Cu2Ge(PO4)2(OH)2·4H2O (space group P21/c) by r2SCAN+U => atomic volume 9.2 Å3/atom [measured: volume 9.24 Å³/atom (291 K, diffraction)]
Mg2Pd2AgZn5 (space group P4/mbm) by r2SCAN => atomic volume 16.0 Å3/atom
LaZnPO (space group R-3m) by r2SCAN => atomic volume 18.5 Å3/atom
Mg3Pd3Al (space group R-3m) by r2SCAN => atomic volume 17.1 Å3/atom
C6H8Cl2N2Pt (space group P2/c) by r2SCAN+rVV10 => atomic volume 11.2 Å3/atom [measured: volume 11.66 Å³/atom (296 K, diffraction)]
C8H18N4O6 (space group P21/c) by r2SCAN+rVV10 => atomic volume 8.1 Å3/atom [measured: volume 9.10 Å³/atom (300 K, diffraction)]
BaCu4Zn9 (space group I4/mcm) by r2SCAN => atomic volume 15.5 Å3/atom
Ni4CuZn5 (space group P4/mmm) by r2SCAN => atomic volume 11.8 Å3/atom
Rh4PdGa5 (space group P4/mmm) by r2SCAN => atomic volume 13.8 Å3/atom
LaCeSe2F2 (space group P4mm) by r2SCAN => atomic volume 20.4 Å3/atom
TaNi2Se3 (space group P21/m) by r2SCAN+rVV10 => atomic volume 19.2 Å3/atom
SrNi6Al12 (space group R-3m) by r2SCAN => atomic volume 15.3 Å3/atom
Gd2Rh5B4 (space group Fmmm) by r2SCAN => atomic volume 13.6 Å3/atom
Sc6Co5Pd (space group Cmmm) by r2SCAN => atomic volume 16.0 Å3/atom
RbCu2OsCl8 (space group P-1) by r2SCAN+rVV10 => atomic volume 25.0 Å3/atom
Y3Ga2Sn2 (space group Immm) by r2SCAN => atomic volume 24.8 Å3/atom